Computed values

InGa2AlS6 in R3
functional: GGA-PBEsol
calculated Eg (direct): 1.225 eV

zircon-type LuPO4 in I41/amd, at 15 GPa
functional: GGA-PBEsol
atomic volume: 10.6 Å^3/atom
lab value: LuPO4 (I41/amd) at ambient pressure: volume 11.45 Å³/atom (diffraction)

monoclinic SnSi₃O₈ in C2
functional: GGA-PBEsol
mass per unit volume: 2.929 g/cc
average nearest-neighbor distance: 1.651 Å
unit cell dimension a: 7.219 Å
b-axis length: 7.182 Å
c-axis lattice parameter: 7.238 Å
angle β between the conventional lattice vectors a and c: 90.41 degrees

WSe₂, nanosheet, +1% biaxial strain in its plane
functional: PET-OMat-S (machine-learned potential)
energy relative to the unstrained structure: 2.691 meV/atom
average in-plane stress (tensile positive): 1.325 N/m

orthorhombic Zr₃SrBa₂O₉ in Pmm2
functional: r²SCAN
calculated band gap: 3.73 eV

trigonal Al₃GaN₄ in P3m1, +0.8% uniaxial strain along [0001]
functional: GGA-PBEsol
unit cell dimension a: 3.125 Å
c-axis lattice parameter: 10.16 Å
mass per unit volume: 3.994 g/cc
average nearest-neighbor distance: 1.905 Å
minimum first-shell distance around Ga: 1.927 Å
first-shell Ga bond distance (max.): 1.971 Å

hexagonal GaAs in P6₃/mmc
functional: GGA-PBEsol
density of states N(E) averaged over approximately EF ± 0.2 eV: 0.433 states/eV per atom
average Fermi velocity: 8.955 10⁵ m/s
energy relative to zinc blende: 290.7 meV/atom

NbYSe₆, nanosheet
functional: MACE-MPA-0 (machine-learned potential)
remark: doubtful
E_f: -0.87 eV per atom

tetragonal MnVSr₂O₆ in P4/mmm
functional: GGA-PBEsol
atomic volume: 11.0 Å^3/atom

Fe3CoB2 in Fmm2, +2.4% uniaxial strain along [010], other dimensions held
functional: GGA-PBE
net magnetic moment μ: 1.12 μ_B/atom

LiGaGe-type ZnLiSb
functional: GGA-PBE
atomic volume: 20.8 Å^3/atom

wurtzite HgTe in P63mc, started as Cmc21
functional: MACE-MPA-0 (machine-learned potential)
bulk modulus K: 35 GPa
lab value: HgTe (zincblende, F-43m): bulk modulus 43 GPa

berndtite (SnS₂) in P3̄m1, -0.5% uniaxial strain along [1-100]
functional: HSE
calculated Eg (direct): 2.454 eV
lab value: unstrained SnS2 (CdI2 type, P-3m1): smallest direct gap 2.88 eV (single crystal, forbidden direct transitions, optical absorption)

Cd2TeSe in P-4m2, -1.5% biaxial strain in the (001) plane
functional: CHGNet 0.3.0 (machine-learned potential)
energy relative to the unstrained structure: 0.624 meV/atom
mean in-plane normal stress in the tension-positive convention: -0.204 GPa

TiVO4 in Pc, +3% biaxial strain in the (010) plane
functional: GGA-PBEsol
remark: doubtful: the average over energy may be far from the value at the Fermi level itself, and can even change the other way
near-EF spin polarization: 84.47 %

orthorhombic Al₂Ga₂Ca in Imm2
functional: MACE-MPA-0 (machine-learned potential)
Hill shear modulus: 20.10 GPa
E_VRH: 52.90 GPa